First-principles data

Crystal  Space group  Theory  Result  measured
Li2MoO3(TeO3)  P21/c  SCAN  cell length a 5.366 Å; unit-cell parameter b 13.009 Å; unit cell dimension c 8.418 Å; angle β between lattice vectors a and c 124.56 deg  -
hexagonal close-packed rhenium  -  revPBE  cell length a 2.782 Å; unit cell dimension c 4.496 Å  a = 2.761, c = 4.458 Å (hexagonal)
zinc-blende CdSe  F-43m  rVV10  cell length a 6.214 Å  a = 6.05 Å (β (cubic))
Ag2VI3O11  Pbca  B3LYP  cell length a 7.267 Å; unit-cell parameter b 36.317 Å; unit cell dimension c 8.252 Å  -
hexagonal YAlO3  P63/mmc  PBE+D3  cell length a 3.454 Å; unit cell dimension c 11.412 Å  a = 3.68, c = 10.52 Å ((1,0)-type)
olivine-type lithium nickel phosphate  -  r2SCAN+rVV10  cell length a 9.955 Å; unit-cell parameter b 5.816 Å; unit cell dimension c 4.655 Å  a = 10.033, b = 5.857, c = 4.679 Å (powder X-ray diffraction, on the paper's own axes)
CuSO4  Pnma  DFT (LDA)  cell length a 8.272 Å; unit-cell parameter b 6.513 Å; unit cell dimension c 4.808 Å  a = 8.409, b = 6.709, c = 4.833 Å (diffraction, on the paper's own axes)
ordered In0.5Al0.5P  I-42d  r2SCAN+rVV10  cell length a 5.676 Å; unit cell dimension c 11.297 Å  -